[r2SCAN] β-GaO(OH) (Pmn21): formation energy = -1.71 eV atom⁻¹ [measured: GaO(OH) (Pnma): formation enthalpy -705.1 kJ/mol, or -1.827 eV/atom (powder, from solubility measurements and heat-capacity entropy)]
[r2SCAN+rVV10] Cs2MnFeCl6 (P-3m1): average volume per atom = 26.8 Å^3/atom